{"formula": "KZn2Al2", "sg": "I4/mmm", "xc": "PET-OMat-S (machine-learned potential)", "remark": "doubtful: it relaxed to a cell whose proportions differ from the given one's by over 8%", "volume [Å³ per atom]": 22.8}
{"formula": "La2NiZnSb4", "sg": "P-4m2", "xc": "PBEsol", "volume [Å³ per atom]": 24.0}
{"formula": "GaAlO3", "sg": "R3c", "case": "+1.5% biaxial strain in the (0001) plane, other dimensions held", "xc": "PBEsol", "energy relative to the unstrained cell [meV/atom]": 6.911, "mean in-plane stress, positive in tension [GPa]": 8.340}
{"formula": "HgZnSTe", "sg": "Pmm2", "case": "+1.6% biaxial strain in the (001) plane", "xc": "PBE", "lowest optical phonon at the zone centre (negative if imaginary) [cm⁻¹]": 33.29}
{"formula": "Fe5Co3", "sg": "Cmmm", "case": "-0.75% biaxial strain in the (001) plane", "xc": "PBE", "longest distance from Fe to its first shell of neighbours [Å]": 2.475, "strain normal to the (001) plane [%]": 0.521}
{"formula": "SnSi4Ge5", "sg": "I-4m2", "xc": "GFN1-xTB (tight binding)", "elastic constant C33 [GPa]": 105.7, "elastic constant C44 [GPa]": 39.16, "Poisson's ratio (Hill average)": 0.301, "Vickers hardness (empirical estimate) [GPa]": 5.114, "longitudinal speed of sound in a polycrystal [km/s]": 5.380, "transverse speed of sound in a polycrystal [km/s]": 2.869}
{"formula": "BiSbSe3", "sg": "R3m", "xc": "PBE+D3(BJ)", "density [g/cm³]": 6.939, "mean distance to the nearest neighbour [Å]": 2.865, "lattice constant a [Å]": 4.083, "lattice constant c [Å]": 28.22, "mean distance from the Se site to its first shell of neighbours [Å]": 2.928}
{"formula": "Ge11C", "sg": "P3m1", "case": "+1.6% biaxial strain in the (0001) plane, other dimensions held", "xc": "PBEsol", "theoretical band gap [eV]": 0.00}
{"formula": "Ca3GdCoO6", "sg": "R-3c", "xc": "PBE+U", "lattice constant a [Å]": 9.312, "lattice constant c [Å]": 11.09}
{"formula": "AlYSc2O6", "sg": "P4/mmm", "xc": "MACE-MPA-0 (machine-learned potential)", "remark": "without LO-TO splitting", "highest zone-center phonon [cm⁻¹]": 604}
{"formula": "platinum digermanide", "sg": "Pnnm", "case": "-0.5% biaxial strain in the (100) plane", "xc": "PBE", "volume [Å³ per atom]": 18.1, "measured": "unstrained PtGe2 (Pnnm): volume = 17.39 Å³/atom (diffraction)"}
{"formula": "Ga2SeS", "case": "2D form", "xc": "PBE0@PBE", "theoretical smallest direct gap [eV]": 4.249}
{"formula": "MgCu2", "sg": "Fd-3m", "xc": "SevenNet-l3i5 (machine-learned potential)", "volume [Å³ per atom]": 14.5, "measured": "volume = 14.42 Å³/atom (diffraction)"}
{"formula": "monoclinic tungstic oxide", "sg": "P2_1/c", "xc": "PBE", "volume [Å³ per atom]": 14.4, "measured": "volume = 13.22 Å³/atom (diffraction)"}
{"formula": "Sb2Ga3N5", "sg": "R3m", "xc": "PET-OMat-S (machine-learned potential)", "elastic constant C11 [GPa]": 224.0, "elastic constant C12 [GPa]": 86.68, "elastic constant C13 [GPa]": 14.95, "elastic constant C33 [GPa]": 70.96, "elastic constant C44 [GPa]": -58.06}
{"formula": "Ga3AlP4", "sg": "Amm2", "xc": "PBE0@PBE", "theoretical smallest direct gap [eV]": 3.048}
{"formula": "LaPb2TaO6", "sg": "C2/m", "case": "+2.4% biaxial strain in the (001) plane", "xc": "PBEsol", "theoretical smallest direct gap [eV]": 1.847}
{"formula": "SiTiN2F2", "sg": "Cmmm", "xc": "PBE+D3(BJ)", "density [g/cm³]": 3.581, "mean distance to the nearest neighbour [Å]": 1.898, "lattice constant a [Å]": 6.244, "lattice constant c [Å]": 2.790, "mean distance from the Ti site to its 6 nearest neighbours [Å]": 1.974}
{"formula": "Ca2AsCl", "sg": "P3m1", "xc": "PBEsol", "remark": "without LO-TO splitting", "highest zone-center phonon [cm⁻¹]": 250}
{"formula": "bismuth tetroxide", "sg": "P4_2/mnm", "xc": "PBEsol", "formation energy [eV per atom]": -1.01}
{"formula": "CrNiSe2", "sg": "P-3m1", "case": "+1.6% uniaxial strain along [1-100], other dimensions held", "xc": "PET-OMat-S (machine-learned potential)", "energy relative to the unstrained cell [meV/atom]": 1.841, "uniaxial stress, positive in tension [GPa]": 2.188}
{"formula": "LiAu3", "sg": "I4/mmm", "case": "+0.75% biaxial strain in the (001) plane", "xc": "PBE", "lattice constant a [Å]": 4.038, "lattice constant c [Å]": 8.311, "density [g/cm³]": 14.65, "mean distance to the nearest neighbour [Å]": 2.855, "shortest distance from Au to its first shell of neighbours [Å]": 2.855, "longest distance from Au to its first shell of neighbours [Å]": 2.897}
{"formula": "hexagonal La2O2S", "sg": "P-3m1", "xc": "HSE06@PBE", "theoretical band gap [eV]": 4.27}
{"formula": "tellurium-I", "case": "+2% biaxial strain in the (0001) plane, other dimensions held", "xc": "PBEsol+D3(BJ)", "lowest optical phonon at the zone centre (negative if imaginary) [cm⁻¹]": 77.26}